Simulation summary

With PBEsol, we obtain for Zr2N2Se (space group P63/mmc) (+0.5% biaxial strain in the (0001) plane) a volume of 15.0 Å^3/atom.
Calculations on Al2NP (space group R3m) with LDA yield a volume of 14.6 Å^3/atom.
Calculations on BaSr₄N₂S₂ (space group C2/m, monoclinic) with PBEsol+D3 yield a volume of 24.9 Å^3/atom.
With PBEsol, we obtain for tetragonal silicon disulfide (space group I4̄2d, tetragonal) (+0.75% strain applied along the [110] axis) a volume of 21.8 Å^3/atom. Experiment gives unstrained SiS2 (I-42d) a volume of 21.34 Å³/atom (diffraction).
Calculations on Mg2Cd3S5 (space group I-4m2) with PET-OMAD-S (machine-learned potential) yield a volume of 23.8 Å^3/atom.
Calculations on Ta₄NbW (space group C2/m, monoclinic) (-0.8% (010) biaxial strain) with r2SCAN+D3(BJ) yield a volume of 17.2 Å^3/atom.
With HISS, we obtain for TaNb₅S₆ (space group P3̄1m, trigonal) (+3% (0001) biaxial strain) a volume of 15.7 Å^3/atom.
Calculations on ScInSnAl (space group P-1) with HSE06 yield a volume of 21.4 Å^3/atom.
Calculations on Ti₃RuCd₂ (space group P4/mmm, tetragonal) with PET-OMat-S (machine-learned potential) yield a volume of 17.6 Å^3/atom.
Calculations on Mg₃AlGaSe₆ (space group R3m, rhombohedral) with r2SCAN+D3(BJ) yield a volume of 24.1 Å^3/atom.
With PBEsol, we obtain for LaZn₂HgSi (space group Fmm2, orthorhombic) a volume of 19.7 Å^3/atom.
With sX-LDA, we obtain for Be3Hg2ZnS6 (space group P3m1) a volume of 18.4 Å^3/atom.
With BEEF-vdW, we obtain for Mo₂Sn₃Pb (space group Fmm2, orthorhombic) a volume of 22.0 Å^3/atom.
With PET-OMAD-S (machine-learned potential), we obtain for SrAg₂SeTe (space group P3m1, trigonal) a volume of 25.9 Å^3/atom.
Calculations on Y₆Sb₃TeSe₂ (space group C2/m, monoclinic) with MACE-MPA-0 (machine-learned potential) yield a volume of 28.0 Å^3/atom.
With HSE03, we obtain for Pd₂In₃ (space group P3̄m1, trigonal) (-0.8% (0001) biaxial strain) a volume of 19.9 Å^3/atom.
With PET-OMAD-S (machine-learned potential), we obtain for alpha-tin telluride a volume of 31.0 Å^3/atom. In the lab, SnTe (Fm-3m) shows a volume of 31.55 Å³/atom (diffraction).
Calculations on Nb₂Os (space group P3̄m1, trigonal) with SevenNet-l3i5 (machine-learned potential) yield a volume of 16.9 Å^3/atom.
With rev-vdW-DF2, we obtain for ScHfP₂ (space group P4/mmm, tetragonal) a volume of 18.0 Å^3/atom.
With MACE-MPA-0 (machine-learned potential), we obtain for YZr₃ (space group Pmm2, orthorhombic) a volume of 24.9 Å^3/atom.
With PBEsol, we obtain for CdBe₃S₂Te₂ (space group Pm, monoclinic) a volume of 20.5 Å^3/atom.
With r2SCAN, we obtain for SnS2 (space group I-42d) a volume of 28.9 Å^3/atom.
Calculations on calcium titanate-type magnesium aluminate with OFR2 yield a volume of 8.5 Å^3/atom. Measurements on MgAl2O4 (Fd-3m) find a volume of 9.45 Å³/atom (diffraction).
With PET-OMat-S (machine-learned potential), we obtain for B4P2AsSb (space group Amm2) (at 7.5 GPa) a volume of 13.1 Å^3/atom.
With PBEsol, we obtain for Ba2N2Br (space group C2/c) a volume of 23.9 Å^3/atom.
With MACE-MPA-0 (machine-learned potential), we obtain for CdHgC4N4S4 (space group I-4) (remark: doubtful: it relaxed to a cell whose proportions differ from the given one's by over 8%) a volume of 22.2 Å^3/atom.
Calculations on gallium phosphate (GaPO₄) (space group C222₁, orthorhombic) with PBEsol yield a volume of 14.3 Å^3/atom. Measurements on it find a volume of 13.89 Å³/atom (diffraction).
With PBEsol, we obtain for BeZn₃Te₄ (space group P4̄3m, cubic) a volume of 26.3 Å^3/atom.
With rVV10, we obtain for AlSiTe3 (space group P-31m) a volume of 29.9 Å^3/atom.
Calculations on Ta₂ZrN₃ (space group P6₃/mmc, hexagonal) with r2SCAN+SOC yield a volume of 11.3 Å^3/atom.
With WC, we obtain for cesium hexachloroantimonate (CsSbCl₆) (space group R3̄, rhombohedral) a volume of 30.6 Å^3/atom.
Calculations on LiSbSe2 (space group R-3m) with PBEsol yield a volume of 22.4 Å^3/atom.